{"compound": "B20 MnSi", "space_group": "P2_13, no. 198", "system": "(001) face, 6.8-Å-thick slab", "method": "DFT-PBE", "magnetic moment [Bohr magnetons per atom]": 0.87}
{"compound": "SnRbBr3", "space_group": "R-3m, no. 166", "method": "HSE06@PBE", "theoretical band gap [eV]": 0.98}
{"compound": "VNbTaN3", "space_group": "R3, no. 146", "method": "LAK", "electronic DOS in a window of about ±0.4 eV centered on the Fermi energy [states/eV per atom]": 0.076}
{"compound": "ZnHg2STe2", "space_group": "Imm2, no. 44", "method": "SevenNet-0 (machine-learned potential)", "softest optical mode frequency at q = 0 (negative if unstable) [cm-1]": 11.22}
{"compound": "SnSi4C5", "space_group": "R3m", "system": "neutral Si vacancy (site 1 of 4), 30-atom cell", "method": "DFT-PBE", "remark": "doubtful: the moment doesn't fit the electron count, so bands are partly filled on this k-mesh", "total spin magnetic moment of the cell [μ_B]": 0.743, "largest atomic spin magnetic moment [μ_B]": 0.117}
{"compound": "ordered GeTe0.5S0.5Se", "system": "nanosheet", "method": "DFT-r2SCAN", "E_vac − EF [eV]": 5.49}
{"compound": "HfN", "space_group": "I4/mmm", "method": "RPBE", "electronic DOS in a window of about ±0.4 eV centered on the Fermi energy [states/eV per atom]": 0.307}
{"compound": "In2NP", "space_group": "Pmc21", "system": "(110) surface, 10.0 Å film", "method": "WC", "theoretical minimum direct energy gap [eV]": 0.829}
{"compound": "ordered KI0.75Cl0.25", "space_group": "Pm-3m, no. 221", "system": "neutral K vacancy (next to 2 Cl and 4 I), 32-atom supercell, referenced to the pure elements", "method": "SevenNet-0 (machine-learned potential)", "formation enthalpy [eV]": 2.30}
{"compound": "zinc-blende InSb", "space_group": "F-43m", "system": "(110) surface, 11.6 Å film", "expt.": "electron affinity = 4.59 eV (single crystal, (110) face, photoelectric threshold minus gap)", "method": "DFT (LDA)", "electron affinity (EA) [eV]": 4.10}
{"compound": "Cd2PCl", "space_group": "P3m1, no. 156", "system": "(11-20) face, 8.6-Å-thick slab", "method": "PBE+D3(BJ)", "electron affinity (EA) [eV]": 4.36}
{"compound": "B2 ZrRu", "system": "(110) face, 9.1-Å-thick slab", "method": "DFT-PBE", "electronic DOS in a window of about ±0.2 eV centered on the Fermi energy [states/eV per atom]": 0.742}
{"compound": "ordered CsI0.5Br0.5", "space_group": "P4/mmm, no. 123", "system": "Se substitutional on Br, substitution level 1/8", "method": "DFT-HSE06", "theoretical max. energy gap near EF [eV]": 2.608, "theoretical electronic gap between occupied and empty levels [eV]": 1.575, "total spin magnetic moment of the cell [μ_B]": 1, "largest atomic spin magnetic moment [μ_B]": 0.512}
{"compound": "Ti3S5Se", "space_group": "P3m1, no. 156", "system": "Br substitutional on S (site 2 of 5), substitution level 1/20", "method": "PBE+D3(BJ)", "unit cell dimension a [Å]": 3.387, "length of lattice vector c [Å]": 17.00, "avg. dopant–NN distance (3 neighbors) [Å]": 2.626, "volumetric strain based on volume per atom [%]": 1.865}
{"compound": "AlSb", "space_group": "F-43m", "system": "(110) surface, 10.9 Å film", "expt.": "ionisation energy = 5.22 eV ((110) face)", "method": "DFT-PBEsol", "ionization potential [eV]": 4.87}
{"compound": "Ge5Si", "space_group": "Imm2, no. 44", "system": "(100) face, H-capped slab of thickness 4.0 Å", "method": "DFT (LDA)", "electron affinity (EA) [eV]": 2.49}